Simulation summary

According to DFT-r2SCAN, YbNi2P2 (#139) has a bulk modulus B_0 of 143 GPa.

At the DFT-r2SCAN level, NiTa3S6 (#182) shows a bulk modulus B_0 of 93 GPa.

According to DFT-r2SCAN, Hf(SeO3)2 (hafnium(IV) selenite) (#14) has a bulk modulus B_0 of 42 GPa.

At the r²SCAN+U level, SrFeTeO6 (#163) shows a bulk modulus B_0 of 99 GPa.

According to DFT-r2SCAN, Ca3Al2Sn4 (#12) has a bulk modulus B_0 of 44 GPa.

At the DFT-r2SCAN level, Sr5Rh2Zn5 (#12) shows a bulk modulus B_0 of 32 GPa.

According to DFT-r2SCAN, LaAsS (#139) has a bulk modulus B_0 of 81 GPa.

At the r²SCAN+U level, monoclinic La2ZnMnO6 shows a bulk modulus B_0 of 164 GPa.

At the DFT-r2SCAN level, BaZn2AlGe (#107) shows a bulk modulus B_0 of 56 GPa.

According to r²SCAN+U, MgCoFe4O8 (R3m) has a bulk modulus B_0 of 182 GPa.

According to DFT-r2SCAN, Ba3Sr3In2Ga (P-62m) has a bulk modulus B_0 of 19 GPa.

According to DFT-r2SCAN, Hf2ZrAl2 (P4/mbm) has a bulk modulus B_0 of 118 GPa.

At the DFT-r2SCAN level, YbCu4Al8 (I4/mmm) shows a bulk modulus B_0 of 111 GPa.

According to DFT-r2SCAN, HfIrPdZn (#119) has a bulk modulus B_0 of 197 GPa.

According to DFT-r2SCAN, BaRhGa4 (#51) has a bulk modulus B_0 of 58 GPa.

At the DFT-r2SCAN level, tetragonal strontium tungsten oxide shows a bulk modulus B_0 of 74 GPa. Experiment gives it a bulk modulus of 63 GPa (scheelite, powder, ADXRD in diamond-anvil cell).

At the DFT-r2SCAN level, Y2MgHfO6 (#14) shows a bulk modulus B_0 of 162 GPa.

According to DFT-r2SCAN, InSbO4 (indium antimonate) (#109) has a bulk modulus B_0 of 187 GPa.

According to DFT-r2SCAN, SrGaNbO5 (#15) has a bulk modulus B_0 of 115 GPa.

At the DFT-r2SCAN level, Pt2Cu2ZnGa2 (C2/m) shows a bulk modulus B_0 of 159 GPa.

According to DFT-r2SCAN, EuNiGe2 (#63) has a bulk modulus B_0 of 88 GPa.

At the DFT-r2SCAN level, HgMoO4 (mercuric molybdate) (#15) shows a bulk modulus B_0 of 72 GPa.

At the DFT-r2SCAN level, Pd4Zn3Al2 (C2/m) shows a bulk modulus B_0 of 152 GPa.

According to DFT-r2SCAN, MgPt2Au (#123) has a bulk modulus B_0 of 176 GPa.